Calculated properties

CuY2La (P4/mmm) by PBEsol → volume 26 Å³ per atom
ordered Cu2HgSiTe3.5S0.5 (P1) by HSE06 → volume 27 Å³ per atom
Hf3Fe4In (C2/m) by PBEsol → volume 15 Å³ per atom
Ag2Au3Pt2 (C2/m) by PBEsol → volume 16 Å³ per atom
Al2TeSe4 (I4/m) by LDA → volume 24 Å³ per atom
PbFCl-type barium hydride chloride by vdW-DF2 → volume 25 Å³ per atom [lab value: volume = 23.32 Å³/atom (diffraction)]
GaPtSi (P4/nmm) by PBEsol → volume 17 Å³ per atom
NiCuAl3 (R3m) by PBEsol → volume 13 Å³ per atom
Zn5Cu4Pd (P4/mmm) by r2SCAN → volume 13 Å³ per atom
ordered ScAs0.25P0.25Sb0.5 (P4/mmm) by PBEsol → volume 22 Å³ per atom
Sn2PbCs2Te4 (C2/m) by PBEsol → volume 38 Å³ per atom
CrNb2Ba3O9 (P-3m1) by PBEsol → volume 13 Å³ per atom
Co4Fe5Ge (C2/m) by PBEsol → volume 11 Å³ per atom
SnCdPAs (I212121) by PBEsol → volume 26 Å³ per atom
ZnAu4LaMg2 (R-3m) by r2SCAN → volume 20 Å³ per atom
silicon carbide (Amm2) by non-SCC DFTB (tight binding) → volume 11 Å³ per atom [lab value: SiC (R3m): volume = 10.35 Å³/atom (diffraction)]
IrTiSc (P-62m) by r2SCAN → volume 18 Å³ per atom
ordered ZnS0.2Te0.8 (Imm2) by MACE-MPA-0 (machine-learned potential) → volume 28 Å³ per atom
Bi2HgRb2Cs2 (R-3m) by r2SCAN+D3(BJ)-ATM → volume 54 Å³ per atom
Ag3In2GaSe6 (C2/m) by SG4 → volume 21 Å³ per atom
ordered CaMgSi0.75Ge0.25 (I4mm) by r2SCAN → volume 23 Å³ per atom
ordered Ta0.5Nb0.5W3 (Imm2) by PBEsol → volume 16 Å³ per atom
hcp copper by EAM (force field) → volume 12 Å³ per atom [lab value: Cu (Fm-3m): volume = 11.60 Å³/atom (diffraction)]
In2CuLa (Cmcm) by r2SCAN → volume 24 Å³ per atom